Computed values

* tetragonal intermetallic MgAg2Sn in No. 123: rSCAN (remark: doubtful) Fermi-surface average of vF 10.57 10⁵ m/s
* rutile GeO2 in P42/mnm, +3.6% shear strain between [001] and [100]: PBEsol frequency of the lowest Γ-point optical mode (negative values denote imaginary frequencies) 147.5 cm-1, mean electronic dielectric constant ε∞ 4.472, direction-averaged n(0) 2.115 [experimental value: unstrained GeO2 (P42/mnm): electronic permittivity = 4.4 (along c); unstrained GeO2 (tetragonal, rutile, P42/mnm): refractive index = 2.05]